Calculated properties

With LDA, we obtain for a two-dimensional (2D) nanosheet of chromium platinum selenide (CrPt₃Se₈) [P2/m] (1-layer) a calculated E_g of 0.0 eV.
With HSE06@PBE, we obtain for B3Al2As5 [C2] a calculated E_g of 1.6 eV.
Calculations on Ge₃Si [P6₃mc] with HSE06@PBE yield a calculated E_g of 0.9 eV.
Calculations on a (001) slab of theta-aluminum oxide (11.0 Å thick film) with PBEsol yield a calculated E_g of 2.6 eV. In experiments on bulk Al2O3 (θ, C2/m), the band gap is 7.4 eV.
Calculations on SnPb2Se2Te [Immm] with PBE yield a calculated E_g of 0.0 eV.
Calculations on a (101̄0) slab of wurtzite silicon carbide (d_slab = 10.7 Å, hydrogen termination) with HSE06@PBE yield a calculated E_g of 3.7 eV. Experiment gives bulk SiC (P63mc) a band gap of 3.33 eV (optical).
Calculations on wurtzite magnesium telluride [P6₃mc] with HSE06@PBE yield a calculated E_g of 3.1 eV. In experiments on it, the band gap is 3.49 eV (β, wurtzite, direct).
Calculations on Zn₃Cd₅S₄Se₂Te₂ [Cm] with HSE06@PBE yield a calculated E_g of 1.0 eV.